Relaxed structures from a DFT study of interstitial Co in Sb2S3 (Pnma)

They can include metastable forms and reference structures, such as a clean host or a free molecule. Learned potentials proposed many of the starting structures, and made any amorphous part.

A periodic cell (CoS36Sb24, charge -2, net moment 3 μB), relaxed in DD-RSH-CAM:
61
Lattice="0 0 -11.2231 0 -11.4668 0 -11.522 0 0" pbc="T T T"
Sb -7.714 -10.737 -11.146
Sb -1.907 -6.969 -10.658
Sb -9.45 -6.938 -10.704
Sb -5.902 -6.919 -10.747
S -5.965 -1 -10.41
S -9.294 -1.075 -10.339
S -2.058 -1.423 -10.152
S -1.924 -9.179 -9.636
S -5.704 -9.06 -9.553
S -9.652 -9.067 -9.502
Sb -0.189 -2.803 -9.284
Sb -7.511 -2.463 -9.22
Sb -3.872 -2.838 -9.061
S -7.664 -6.229 -8.88
S -3.733 -6.224 -8.794
S -0.115 -6.244 -8.764
Co -1.911 -4.686 -8.211
Sb -7.665 -8.226 -7.379
Sb -11.513 -8.228 -7.259
Sb -3.812 -8.178 -7.259
S -3.821 -0.777 -7.346
S -0.078 -0.699 -7.3
S -7.63 -0.624 -7.279
S -9.581 -3.551 -6.439
S -5.728 -3.566 -6.382
S -9.569 -7.165 -6.057
S -1.913 -3.561 -6.129
S -5.749 -7.142 -6.047
S -1.895 -7.097 -5.945
Sb -9.678 -1.243 -5.652
Sb -1.929 -1.127 -5.684
Sb -5.77 -1.225 -5.65
Sb -7.678 -4.55 -4.797
S -7.704 -10 -4.653
S -3.848 -9.966 -4.638
S -0.032 -9.95 -4.642
Sb -11.454 -4.608 -4.609
Sb -3.869 -4.639 -4.577
S -7.664 -2.335 -3.76
S -11.453 -2.332 -3.688
S -3.853 -2.401 -3.6
Sb -9.605 -8.96 -3.366
Sb -5.805 -8.945 -3.389
Sb -1.942 -8.915 -3.364
S -9.559 -5.179 -2.892
S -5.794 -5.213 -2.891
S -1.859 -5.22 -2.864
S -9.641 -10.949 -1.903
S -5.764 -10.908 -1.896
S -1.925 -10.915 -1.832
Sb -9.544 -3.058 -1.603
Sb -5.736 -3.089 -1.621
Sb -1.934 -3.081 -1.567
S -11.496 -8.061 -1.112
S -3.864 -8.02 -1.135
S -7.685 -7.783 -1.091
S -11.51 -4.177 -0.236
S -3.816 -4.175 -0.248
S -7.652 -4.144 -0.203
Sb -3.909 -10.255 -0.101
Sb -0.007 -10.317 -0.129

A periodic cell (CoS36Sb24, charge -3), relaxed in DD-RSH-CAM:
61
Lattice="0 0 -11.2231 0 -11.4668 0 -11.522 0 0" pbc="T T T"
Sb -3.781 -10.139 -11.08
Sb -0.134 -10.142 -11.048
Sb -9.498 -6.943 -10.695
Sb -5.855 -6.942 -10.704
S -6.03 -1.183 -10.468
S -9.385 -1.191 -10.412
Sb -1.904 -6.052 -10.256
S -1.935 -1.468 -10.291
S -1.932 -9.222 -9.53
S -9.746 -8.985 -9.387
S -5.621 -8.994 -9.393
Sb -0.198 -2.867 -9.186
Sb -3.68 -2.847 -9.173
Sb -7.682 -2.479 -9.242
S -7.677 -6.216 -8.839
S -3.692 -6.02 -8.482
S -0.141 -6.017 -8.467
Co -1.931 -4.443 -8.315
S -3.774 -0.772 -7.405
S -0.094 -0.775 -7.389
S -7.673 -0.624 -7.392
Sb -7.659 -8.203 -7.335
Sb -0.02 -8.166 -7.159
Sb -3.775 -8.156 -7.148
S -9.604 -3.56 -6.546
S -5.732 -3.568 -6.531
S -1.93 -3.586 -6.283
S -9.571 -7.188 -5.966
S -5.748 -7.158 -5.975
S -1.895 -7.19 -5.72
Sb -9.654 -1.262 -5.727
Sb -5.767 -1.25 -5.746
Sb -1.943 -1.153 -5.728
Sb -7.674 -4.596 -4.891
Sb -11.472 -4.64 -4.764
Sb -3.877 -4.648 -4.76
S -7.674 -10.071 -4.733
S -3.835 -10.03 -4.522
S -0.02 -10.049 -4.511
S -7.677 -2.352 -3.909
S -11.469 -2.367 -3.815
S -3.872 -2.395 -3.781
Sb -9.55 -9.117 -3.281
Sb -5.809 -9.072 -3.291
Sb -1.926 -8.965 -3.194
S -9.542 -5.215 -3.044
S -5.811 -5.213 -3.028
S -1.893 -5.209 -3.016
S -9.501 -11.13 -1.885
S -5.821 -11.045 -1.838
S -1.928 -10.919 -1.652
Sb -9.53 -3.115 -1.7
Sb -5.787 -3.095 -1.726
Sb -1.906 -3.083 -1.728
S -11.382 -8.09 -1.118
S -3.961 -8.054 -1.118
S -7.674 -7.805 -0.979
S -11.485 -4.186 -0.404
S -3.845 -4.161 -0.415
S -7.671 -4.194 -0.32
Sb -7.727 -10.83 -0.061

A periodic cell (CoS36Sb24, charge -3, net moment 2 μB), relaxed in DD-RSH-CAM:
61
Lattice="0 0 -11.2231 0 -11.4668 0 -11.522 0 0" pbc="T T T"
Sb -3.77 -10.161 -11.076
Sb -0.113 -10.186 -11.098
Sb -9.483 -6.97 -10.704
Sb -5.876 -6.971 -10.734
Sb -1.898 -6.366 -10.466
S -6.059 -1.156 -10.492
S -9.404 -1.192 -10.367
S -1.958 -1.405 -10.304
S -1.924 -9.405 -9.484
S -9.717 -9.035 -9.422
S -5.659 -9.046 -9.433
Sb -0.17 -2.706 -9.191
Sb -7.66 -2.471 -9.209
Sb -3.728 -2.671 -9.095
S -7.68 -6.243 -8.861
S -3.691 -6.161 -8.71
S -0.131 -6.132 -8.665
Co -1.936 -4.578 -8.251
S -3.752 -0.712 -7.37
S -0.1 -0.705 -7.361
S -7.661 -0.601 -7.369
Sb -7.657 -8.219 -7.333
Sb -3.779 -8.216 -7.224
Sb -0.012 -8.199 -7.218
S -9.642 -3.543 -6.547
S -5.682 -3.544 -6.516
S -1.907 -3.54 -6.146
S -9.586 -7.173 -6.015
S -5.721 -7.149 -6.044
S -1.907 -7.131 -5.865
Sb -9.625 -1.259 -5.675
Sb -5.81 -1.241 -5.687
Sb -1.921 -1.113 -5.673
Sb -7.675 -4.565 -4.91
S -7.68 -10.037 -4.739
Sb -11.451 -4.612 -4.665
Sb -3.886 -4.62 -4.655
S -3.832 -10.003 -4.552
S -0.049 -10.005 -4.556
S -7.672 -2.299 -3.977
S -3.884 -2.373 -3.683
S -11.422 -2.336 -3.734
Sb -9.587 -9.094 -3.293
Sb -5.808 -9.047 -3.308
Sb -1.943 -8.939 -3.222
S -9.49 -5.174 -3.006
S -5.85 -5.203 -3.005
S -1.871 -5.229 -2.939
S -9.542 -11.125 -1.918
S -5.842 -11.036 -1.878
S -1.929 -10.896 -1.694
Sb -9.514 -3.085 -1.611
Sb -5.804 -3.108 -1.634
Sb -1.929 -3.109 -1.633
S -11.394 -8.103 -1.136
S -3.942 -8.059 -1.114
S -7.68 -7.825 -1.038
S -3.853 -4.165 -0.327
S -11.449 -4.144 -0.318
S -7.661 -4.226 -0.234
Sb -7.719 -10.793 -0.118

A periodic cell (CoS36Sb24, charge -4, net moment 1 μB), relaxed in DD-RSH-CAM with forces of up to 0.10 eV/Å left:
61
Lattice="0 0 -11.2231 0 -11.4668 0 -11.522 0 0" pbc="T T T"
Sb -0.065 -10.192 -11.175
S -7.683 -4.392 -11.204
Sb -3.744 -10.195 -11.147
Sb -9.457 -6.955 -10.61
Sb -5.863 -6.976 -10.64
Sb -1.898 -6.512 -10.622
S -1.962 -1.405 -10.397
S -9.331 -1.175 -10.442
S -6.004 -1.173 -10.44
S -1.921 -9.204 -9.62
S -9.701 -9.077 -9.422
S -5.641 -9.082 -9.405
Sb -3.647 -2.753 -9.129
Sb -0.217 -2.689 -9.111
Sb -7.665 -2.335 -9.049
S -7.673 -6.294 -8.778
S -3.654 -6.147 -8.667
S -0.145 -6.149 -8.663
Co -1.896 -4.469 -8.237
S -3.691 -0.72 -7.439
S -0.211 -0.692 -7.422
S -7.668 -0.456 -7.405
Sb -7.651 -8.295 -7.294
Sb -3.765 -8.175 -7.242
Sb -0.026 -8.179 -7.227
S -9.738 -3.482 -6.701
S -5.628 -3.498 -6.661
S -1.934 -3.578 -6.137
S -9.582 -7.202 -6.007
S -5.731 -7.196 -6.012
S -1.889 -7.176 -5.807
Sb -9.688 -1.252 -5.72
Sb -5.729 -1.24 -5.726
Sb -1.965 -1.141 -5.654
Sb -7.675 -4.568 -4.985
S -7.709 -10.042 -4.677
Sb -11.456 -4.535 -4.697
Sb -3.892 -4.533 -4.689
S -3.86 -10.014 -4.535
S -0.027 -10.008 -4.534
S -7.697 -2.223 -4.256
S -11.362 -2.27 -3.792
S -4.006 -2.293 -3.757
Sb -9.589 -9.026 -3.294
Sb -5.822 -9.039 -3.295
Sb -1.946 -8.915 -3.275
S -9.381 -5.122 -3.083
S -6.003 -5.119 -3.075
S -1.889 -5.253 -3.027
S -5.831 -11.022 -1.852
S -9.55 -11.009 -1.845
S -1.919 -10.889 -1.73
Sb -1.9 -3.276 -1.465
Sb -9.163 -3.106 -1.537
Sb -6.21 -3.096 -1.547
S -11.434 -8.039 -1.104
S -3.925 -8.037 -1.094
S -7.663 -7.83 -0.97
S -3.653 -4.451 -0.211
S -0.161 -4.449 -0.181
Sb -7.673 -10.788 -0.005

A periodic cell (CoS36Sb24, charge -4, net moment 3 μB), relaxed in DD-RSH-CAM:
61
Lattice="0 0 -11.2231 0 -11.4668 0 -11.522 0 0" pbc="T T T"
Sb -7.542 -10.766 -11.216
Sb -3.685 -10.185 -11.22
S -7.708 -4.343 -11.145
Sb -9.454 -6.953 -10.666
Sb -5.879 -6.947 -10.712
Sb -1.892 -6.695 -10.675
S -5.835 -1.039 -10.508
S -9.109 -1.119 -10.411
S -2.189 -1.474 -10.289
S -1.911 -9.188 -9.667
S -9.682 -9.102 -9.499
S -5.632 -9.056 -9.473
Sb -0.241 -2.633 -9.203
Sb -3.87 -2.873 -9.032
Sb -7.289 -2.339 -9.035
S -7.683 -6.313 -8.825
S -3.659 -6.189 -8.75
S -0.13 -6.247 -8.731
Co -1.84 -4.6 -8.128
Sb -7.647 -8.32 -7.35
S -3.822 -0.778 -7.415
S -0.313 -0.653 -7.378
S -7.433 -0.46 -7.375
Sb -3.776 -8.204 -7.296
Sb -0.024 -8.252 -7.243
S -9.686 -3.473 -6.775
S -5.598 -3.573 -6.426
S -9.584 -7.218 -6.073
S -5.739 -7.193 -6.084
S -2.029 -3.582 -6.038
S -1.882 -7.134 -5.898
Sb -9.759 -1.307 -5.707
Sb -5.748 -1.217 -5.659
Sb -2.021 -1.134 -5.665
Sb -7.8 -4.544 -4.952
S -7.751 -10.023 -4.701
S -3.86 -9.97 -4.61
S -0.052 -9.961 -4.627
Sb -11.489 -4.558 -4.558
Sb -4.014 -4.549 -4.529
S -7.777 -2.211 -4.215
S -11.378 -2.2 -3.847
S -3.978 -2.379 -3.501
Sb -9.635 -8.963 -3.376
Sb -5.85 -9.017 -3.357
Sb -1.963 -8.9 -3.33
S -9.47 -5.058 -3
S -6.127 -5.133 -3.014
S -1.746 -5.252 -2.904
S -5.813 -11.007 -1.956
S -9.594 -10.941 -1.903
S -1.89 -10.9 -1.806
Sb -6.203 -3.084 -1.531
Sb -1.899 -3.239 -1.358
Sb -9.166 -2.984 -1.408
S -3.904 -7.998 -1.155
S -11.439 -8.061 -1.145
S -7.663 -7.789 -1.043
S -3.659 -4.446 -0.176
Sb -11.422 -10.286 -0.104
S -0.146 -4.398 -0.051

A periodic cell (CoS36Sb24, charge -5), relaxed in DD-RSH-CAM:
61
Lattice="0 0 -11.2231 0 -11.4668 0 -11.522 0 0" pbc="T T T"
Sb -7.7 -10.83 -11.221
Sb -3.73 -10.178 -11.017
Sb -0.111 -10.166 -11.047
Sb -5.814 -6.985 -10.601
Sb -9.48 -6.95 -10.539
S -9.347 -1.235 -10.466
S -6.031 -1.228 -10.457
Sb -1.897 -5.834 -10.423
S -1.943 -1.559 -10.422
S -1.916 -9.253 -9.527
S -5.592 -9.056 -9.326
S -9.74 -9.046 -9.333
Sb -3.661 -2.917 -9.19
Sb -0.2 -2.889 -9.172
Sb -7.689 -2.415 -9.093
S -7.666 -6.305 -8.727
S -3.751 -5.985 -8.376
S -0.05 -5.993 -8.371
Co -1.911 -4.514 -8.319
S -3.708 -0.792 -7.558
S -0.185 -0.792 -7.545
S -7.686 -0.484 -7.482
Sb -7.647 -8.31 -7.199
Sb -3.756 -8.095 -7.144
Sb -0.016 -8.107 -7.146
S -9.729 -3.487 -6.737
S -5.64 -3.493 -6.719
S -1.935 -3.607 -6.298
S -9.529 -7.261 -5.87
S -5.777 -7.239 -5.877
Sb -9.686 -1.238 -5.804
Sb -5.735 -1.226 -5.81
Sb -1.961 -1.156 -5.801
S -1.881 -7.186 -5.678
Sb -7.687 -4.574 -5.024
Sb -11.466 -4.543 -4.789
Sb -3.915 -4.541 -4.792
S -7.696 -10.115 -4.674
S -3.84 -10.043 -4.462
S -0.03 -10.036 -4.455
S -7.699 -2.208 -4.329
S -11.413 -2.27 -3.901
S -3.961 -2.282 -3.887
Sb -9.575 -9.085 -3.232
Sb -5.818 -9.098 -3.244
Sb -1.932 -8.949 -3.148
S -1.905 -5.196 -3.134
S -9.384 -5.08 -3.141
S -5.995 -5.067 -3.133
S -9.503 -11.091 -1.825
S -5.858 -11.082 -1.806
S -1.92 -10.921 -1.632
Sb -1.902 -3.185 -1.621
Sb -9.139 -3.035 -1.605
Sb -6.226 -3.013 -1.609
S -11.372 -8.104 -1.095
S -3.983 -8.103 -1.076
S -7.662 -7.812 -0.876
S -3.718 -4.404 -0.442
S -0.077 -4.389 -0.437
S -7.68 -4.375 -0.058

A periodic cell (CoS36Sb24, charge -5), relaxed in DD-RSH-CAM:
61
Lattice="0 0 -11.2231 0 -11.4668 0 -11.522 0 0" pbc="T T T"
Sb -0.104 -10.164 -11.067
Sb -3.733 -10.173 -11.034
Sb -5.823 -7.006 -10.594
Sb -9.479 -6.972 -10.527
Sb -1.894 -5.91 -10.465
S -9.341 -1.237 -10.451
S -1.949 -1.483 -10.441
S -6.029 -1.224 -10.44
S -1.918 -9.227 -9.557
S -9.717 -9.091 -9.347
S -5.618 -9.097 -9.343
Sb -3.663 -2.805 -9.195
Sb -0.2 -2.763 -9.175
Sb -7.685 -2.422 -9.076
S -7.666 -6.314 -8.722
S -11.515 -6.084 -8.454
S -3.798 -6.077 -8.467
Co -1.908 -4.499 -8.296
S -3.702 -0.741 -7.532
S -0.189 -0.725 -7.517
S -7.682 -0.484 -7.47
Sb -7.649 -8.312 -7.193
Sb -11.519 -8.148 -7.175
Sb -3.779 -8.134 -7.18
S -9.737 -3.473 -6.75
S -5.628 -3.486 -6.722
S -1.934 -3.584 -6.231
S -9.531 -7.272 -5.865
S -5.774 -7.249 -5.874
Sb -9.671 -1.236 -5.792
Sb -5.745 -1.227 -5.802
Sb -1.959 -1.137 -5.764
S -1.882 -7.183 -5.74
Sb -7.685 -4.575 -5.022
Sb -11.47 -4.53 -4.774
Sb -3.906 -4.527 -4.77
S -7.699 -10.132 -4.675
S -3.846 -10.052 -4.465
S -0.035 -10.04 -4.461
S -7.697 -2.209 -4.318
S -11.392 -2.264 -3.867
S -3.979 -2.277 -3.849
Sb -9.579 -9.092 -3.234
Sb -5.827 -9.109 -3.248
Sb -1.939 -8.934 -3.176
S -1.896 -5.21 -3.11
S -9.376 -5.085 -3.138
S -6.003 -5.075 -3.128
S -9.516 -11.096 -1.826
S -5.859 -11.099 -1.814
S -1.921 -10.899 -1.65
Sb -1.9 -3.199 -1.61
Sb -9.138 -3.05 -1.602
Sb -6.225 -3.035 -1.599
S -11.378 -8.094 -1.103
S -3.984 -8.097 -1.088
S -7.668 -7.84 -0.887
S -3.71 -4.389 -0.393
S -0.083 -4.359 -0.382
Sb -7.69 -10.812 -0.01
S -7.681 -4.389 -0.047

A periodic cell (CoS36Sb24, charge +4, net moment 1 μB), relaxed in DD-RSH-CAM:
61
Lattice="0 0 -11.2231 0 -11.4668 0 -11.522 0 0" pbc="T T T"
Sb -11.472 -10.31 -11.22
Sb -9.593 -6.993 -10.64
Sb -1.941 -7.037 -10.357
Sb -5.705 -7.059 -10.345
S -9.628 -1.441 -10.116
S -5.587 -1.351 -10.082
S -2.112 -1.354 -10.093
S -9.597 -9.266 -9.612
Co -3.856 -10.959 -9.456
S -5.731 -9.337 -9.38
S -1.942 -9.316 -9.379
Sb -3.856 -2.68 -8.875
S -7.624 -6.382 -8.799
S -0.037 -6.368 -8.8
Sb -7.722 -2.458 -8.788
Sb -0.023 -2.461 -8.822
S -3.838 -6.286 -8.66
S -3.838 -0.666 -7.31
S -7.656 -0.461 -7.335
S -0.042 -0.471 -7.339
Sb -11.492 -8.295 -7.158
Sb -7.697 -8.304 -7.147
Sb -3.824 -8.275 -7.099
S -9.601 -3.352 -6.805
S -5.781 -3.419 -6.557
S -1.905 -3.424 -6.557
S -9.585 -7.112 -6.001
S -5.792 -7.166 -5.922
S -1.855 -7.159 -5.923
Sb -9.618 -1.167 -5.694
Sb -5.823 -1.188 -5.523
Sb -1.872 -1.192 -5.533
Sb -3.853 -4.494 -4.95
Sb -7.688 -4.552 -4.779
Sb -0.006 -4.558 -4.78
S -3.864 -9.919 -4.665
S -11.487 -10.018 -4.594
S -7.746 -10.015 -4.597
S -11.474 -2.282 -3.86
S -7.721 -2.275 -3.851
S -3.845 -2.305 -3.847
Sb -5.807 -8.804 -3.498
Sb -1.9 -8.818 -3.487
Sb -9.609 -8.929 -3.304
S -5.804 -5.193 -3.158
S -1.887 -5.203 -3.154
S -9.602 -5.188 -3.059
S -1.896 -10.97 -2.05
S -5.794 -10.965 -2.043
S -9.607 -10.942 -1.766
Sb -1.917 -3.26 -1.595
Sb -5.755 -3.247 -1.596
Sb -9.593 -3.224 -1.501
S -3.841 -7.966 -1.304
S -7.639 -8.068 -0.997
S -0.043 -8.072 -0.983
Sb -3.838 -10.272 -0.791
S -3.839 -4.368 -0.387
S -7.638 -4.281 -0.296
S -0.02 -4.284 -0.284
Sb -7.727 -10.321 -0.047

A periodic cell (CoS36Sb24, charge +4, net moment 3 μB), relaxed in DD-RSH-CAM with forces of up to 0.17 eV/Å left:
61
Lattice="0 0 -11.2231 0 -11.4668 0 -11.522 0 0" pbc="T T T"
Sb -9.601 -6.992 -10.654
Sb -5.73 -7.043 -10.358
Sb -1.93 -7.033 -10.373
S -9.621 -1.438 -10.117
S -5.612 -1.378 -10.089
S -2.076 -1.382 -10.088
S -9.599 -9.264 -9.625
S -5.794 -9.301 -9.381
S -1.892 -9.297 -9.389
Co -3.848 -10.896 -9.328
Sb -3.849 -2.692 -8.898
S -7.642 -6.365 -8.805
S -0.031 -6.36 -8.809
Sb -7.704 -2.466 -8.8
Sb -0.014 -2.477 -8.819
S -3.841 -6.307 -8.68
S -3.841 -0.698 -7.298
S -7.653 -0.47 -7.338
S -0.037 -0.483 -7.337
Sb -11.494 -8.295 -7.169
Sb -7.704 -8.299 -7.165
Sb -3.83 -8.275 -7.082
S -9.604 -3.355 -6.766
S -5.788 -3.424 -6.551
S -1.898 -3.426 -6.552
S -9.592 -7.098 -6.008
S -5.791 -7.168 -5.933
S -1.865 -7.16 -5.936
Sb -9.612 -1.152 -5.695
Sb -5.835 -1.2 -5.508
Sb -1.853 -1.202 -5.51
Sb -3.848 -4.503 -4.929
Sb -11.52 -4.554 -4.791
Sb -7.689 -4.551 -4.787
S -3.867 -9.92 -4.679
S -11.492 -10.009 -4.602
S -7.744 -10.008 -4.608
S -11.48 -2.282 -3.858
S -7.716 -2.279 -3.846
S -3.844 -2.308 -3.841
Sb -5.804 -8.813 -3.493
Sb -1.907 -8.822 -3.486
Sb -9.608 -8.919 -3.322
S -5.799 -5.192 -3.154
S -1.889 -5.198 -3.151
S -9.602 -5.182 -3.061
S -1.905 -10.964 -2.054
S -5.794 -10.965 -2.047
S -9.605 -10.931 -1.784
Sb -1.912 -3.254 -1.592
Sb -5.754 -3.245 -1.59
Sb -9.588 -3.223 -1.497
S -3.844 -7.982 -1.282
S -7.643 -8.06 -1.017
S -0.046 -8.071 -1.003
Sb -3.843 -10.296 -0.76
S -3.834 -4.362 -0.382
S -7.638 -4.292 -0.296
S -0.015 -4.293 -0.29
Sb -7.727 -10.314 -0.056
Sb -11.467 -10.312 -0.009

A periodic cell (CoS36Sb24, charge +3, net moment 2 μB), relaxed in DD-RSH-CAM:
61
Lattice="0 0 -11.2231 0 -11.4668 0 -11.522 0 0" pbc="T T T"
Sb -9.614 -6.977 -10.647
Sb -5.742 -7.033 -10.395
Sb -1.953 -7.032 -10.401
S -9.618 -1.434 -10.104
S -5.624 -1.381 -10.083
S -2.058 -1.396 -10.092
S -9.612 -9.266 -9.643
S -5.803 -9.295 -9.408
S -1.912 -9.303 -9.415
Co -3.875 -10.851 -9.325
Sb -3.845 -2.677 -8.889
S -7.666 -6.362 -8.821
S -0.034 -6.362 -8.826
Sb -7.703 -2.462 -8.787
Sb -0.014 -2.471 -8.81
S -3.851 -6.3 -8.706
S -3.834 -0.683 -7.302
S -7.648 -0.48 -7.316
S -0.029 -0.49 -7.32
Sb -11.493 -8.29 -7.183
Sb -7.712 -8.29 -7.183
Sb -3.836 -8.256 -7.103
S -9.588 -3.364 -6.719
S -5.768 -3.426 -6.543
S -1.895 -3.426 -6.543
S -5.8 -7.16 -5.953
S -1.865 -7.154 -5.954
S -9.599 -7.1 -6.012
Sb -9.601 -1.158 -5.651
Sb -5.822 -1.204 -5.498
Sb -1.843 -1.201 -5.506
Sb -3.83 -4.511 -4.904
Sb -11.513 -4.564 -4.78
Sb -7.663 -4.563 -4.789
S -3.873 -9.903 -4.686
S -11.501 -9.991 -4.614
S -7.755 -9.99 -4.616
S -11.482 -2.29 -3.862
S -7.7 -2.292 -3.86
S -3.833 -2.313 -3.846
Sb -5.815 -8.814 -3.48
Sb -1.913 -8.822 -3.477
Sb -9.618 -8.9 -3.337
S -9.586 -5.186 -3.059
S -5.774 -5.203 -3.134
S -1.879 -5.205 -3.128
S -5.807 -10.975 -2.071
S -1.911 -10.972 -2.07
S -9.619 -10.924 -1.807
Sb -5.735 -3.252 -1.57
Sb -1.891 -3.255 -1.561
Sb -9.568 -3.23 -1.494
S -3.855 -8.009 -1.26
S -7.651 -8.066 -1.027
S -0.059 -8.073 -1.014
Sb -3.857 -10.336 -0.764
S -3.816 -4.356 -0.335
S -11.51 -4.294 -0.267
S -7.624 -4.294 -0.273
Sb -7.75 -10.317 -0.074
Sb -11.48 -10.314 -0.032

A periodic cell (CoS36Sb24, charge +3, net moment 4 μB), relaxed in DD-RSH-CAM:
61
Lattice="0 0 -11.2231 0 -11.4668 0 -11.522 0 0" pbc="T T T"
Sb -1.91 -6.989 -10.715
Sb -9.494 -6.907 -10.587
Sb -5.856 -6.912 -10.587
S -9.582 -1.386 -10.173
S -5.797 -1.391 -10.177
S -1.932 -1.366 -10.174
S -1.914 -9.172 -9.593
S -9.634 -9.098 -9.514
S -5.701 -9.091 -9.489
Sb -3.857 -2.446 -8.952
Sb -7.687 -2.49 -8.905
Sb -11.518 -2.439 -8.944
S -7.673 -6.251 -8.805
S -3.779 -6.263 -8.741
S -0.026 -6.266 -8.741
Co -1.905 -5.522 -7.54
S -11.51 -0.495 -7.375
S -7.686 -0.531 -7.371
S -3.865 -0.5 -7.373
Sb -11.426 -8.313 -7.262
Sb -7.653 -8.281 -7.286
Sb -3.886 -8.32 -7.286
S -1.923 -3.341 -6.717
S -9.603 -3.438 -6.622
S -5.77 -3.443 -6.622
S -9.556 -7.22 -5.98
S -5.743 -7.223 -5.993
S -1.879 -7.237 -5.945
Sb -1.946 -1.086 -5.664
Sb -9.604 -1.183 -5.634
Sb -5.801 -1.187 -5.632
Sb -7.685 -4.488 -4.969
S -7.699 -10.051 -4.66
Sb -11.487 -4.516 -4.726
Sb -3.894 -4.52 -4.728
S -3.841 -10.041 -4.583
S -0.029 -10.024 -4.589
S -7.69 -2.284 -3.906
S -3.829 -2.241 -3.878
S -0.018 -2.24 -3.87
Sb -9.61 -8.941 -3.45
Sb -5.779 -8.951 -3.447
Sb -1.938 -8.979 -3.232
S -9.624 -5.16 -3.119
S -5.749 -5.164 -3.116
S -1.925 -5.159 -3.062
S -9.551 -10.881 -1.796
S -5.807 -10.885 -1.799
S -1.92 -10.955 -1.748
Sb -9.604 -3.172 -1.571
Sb -5.753 -3.165 -1.575
Sb -1.919 -3.142 -1.557
S -11.514 -8.04 -1.07
S -3.834 -8.037 -1.065
S -7.667 -7.96 -0.976
S -7.674 -4.288 -0.362
S -3.835 -4.231 -0.313
S -0.003 -4.241 -0.32
Sb -7.681 -10.322 -0.131
Sb -11.511 -10.271 -0.021
Sb -3.837 -10.271 -0.017

A periodic cell (CoS36Sb24, charge -1), relaxed in DD-RSH-CAM:
61
Lattice="0 0 -11.2231 0 -11.4668 0 -11.522 0 0" pbc="T T T"
Sb -7.809 -10.408 -11.074
Sb -1.93 -6.971 -10.462
Sb -9.569 -7.025 -10.44
Sb -5.763 -6.952 -10.365
S -5.733 -1.522 -10.069
S -1.882 -1.52 -10.101
S -9.563 -1.556 -10.044
S -9.614 -9.252 -9.4
S -5.741 -9.223 -9.449
S -1.916 -9.117 -9.272
Sb -11.514 -2.603 -8.803
Sb -7.636 -2.634 -8.777
Sb -3.796 -2.569 -8.816
S -11.498 -6.271 -8.692
S -3.914 -6.276 -8.68
S -7.658 -6.37 -8.65
Sb -0.15 -8.317 -7.362
S -11.517 -0.602 -7.313
S -7.657 -0.611 -7.306
S -3.785 -0.575 -7.327
Sb -3.869 -8.295 -7.204
Sb -7.595 -8.37 -7.056
S -5.703 -3.46 -6.535
S -1.891 -3.473 -6.523
S -9.557 -3.446 -6.544
S -9.552 -7.137 -6.014
S -1.969 -7.236 -5.942
S -5.751 -7.2 -5.835
Sb -1.96 -1.211 -5.575
Sb -9.642 -1.223 -5.545
Sb -5.82 -1.175 -5.54
Sb -3.753 -4.55 -4.803
Sb -7.567 -4.542 -4.822
S -7.477 -10.157 -4.654
Sb -11.436 -4.636 -4.691
S -3.842 -10.15 -4.615
S -0.075 -9.991 -4.552
S -7.629 -2.28 -3.851
Sb -10.408 -7.886 -3.763
S -11.469 -2.328 -3.793
S -3.784 -2.324 -3.801
Sb -5.732 -9.036 -3.403
Sb -1.981 -8.995 -3.42
S -5.715 -5.183 -3.063
S -1.849 -5.209 -3.03
S -9.483 -5.108 -3.032
Co -8.519 -9.299 -2.803
S -1.932 -10.96 -1.778
S -5.758 -10.958 -1.682
S -9.587 -11.016 -1.632
Sb -5.701 -3.222 -1.505
Sb -1.855 -3.193 -1.526
Sb -9.536 -3.133 -1.41
S -7.767 -8.18 -0.886
S -3.797 -8.056 -0.863
S -0.053 -8.06 -0.88
S -11.445 -4.302 -0.271
S -7.616 -4.314 -0.255
S -3.774 -4.312 -0.292
Sb -11.521 -10.395 -0.131
Sb -3.939 -10.34 -0.018

A periodic cell (CoS36Sb24, charge -1, net moment 2 μB), relaxed in DD-RSH-CAM with forces of up to 0.17 eV/Å left:
61
Lattice="0 0 -11.2231 0 -11.4668 0 -11.522 0 0" pbc="T T T"
Sb -7.774 -10.394 -11.034
Sb -1.926 -6.958 -10.464
Sb -9.561 -7.007 -10.424
Sb -5.727 -6.947 -10.336
S -5.714 -1.534 -10.087
S -1.884 -1.53 -10.111
S -9.564 -1.56 -10.03
S -9.613 -9.252 -9.402
S -5.759 -9.228 -9.436
S -1.903 -9.113 -9.274
Sb -11.518 -2.608 -8.789
Sb -7.627 -2.639 -8.784
Sb -3.788 -2.604 -8.831
S -11.482 -6.292 -8.699
S -3.911 -6.283 -8.668
S -7.656 -6.364 -8.632
Sb -0.141 -8.35 -7.371
S -11.516 -0.591 -7.32
S -7.644 -0.614 -7.317
S -3.786 -0.598 -7.344
Sb -3.867 -8.319 -7.168
Sb -7.591 -8.358 -7.027
S -5.696 -3.479 -6.543
S -1.892 -3.472 -6.53
S -9.552 -3.427 -6.545
S -1.969 -7.243 -5.961
S -9.544 -7.097 -6.003
S -5.733 -7.199 -5.807
Sb -5.801 -1.197 -5.551
Sb -1.967 -1.188 -5.596
Sb -9.614 -1.196 -5.546
Sb -7.571 -4.556 -4.82
Sb -3.761 -4.551 -4.808
S -7.411 -10.157 -4.666
S -3.83 -10.196 -4.692
Sb -11.455 -4.572 -4.716
S -0.087 -9.968 -4.544
Sb -10.5 -7.796 -3.797
S -11.46 -2.293 -3.784
S -7.628 -2.283 -3.85
S -3.789 -2.322 -3.81
Sb -2.053 -9.032 -3.429
Sb -5.666 -8.937 -3.347
S -5.719 -5.197 -3.064
S -1.849 -5.193 -3.039
S -9.489 -5.103 -3.042
Co -8.63 -9.361 -2.862
S -1.953 -10.973 -1.765
S -5.742 -10.922 -1.692
S -9.605 -11.092 -1.574
Sb -5.703 -3.226 -1.52
Sb -1.856 -3.194 -1.519
Sb -9.533 -3.144 -1.405
S -7.762 -8.195 -0.91
S -0.044 -8.062 -0.883
S -3.793 -8.06 -0.844
S -11.45 -4.312 -0.264
S -7.615 -4.32 -0.25
S -3.778 -4.321 -0.305
Sb -0.032 -10.384 -0.1
Sb -3.949 -10.35 -0.007
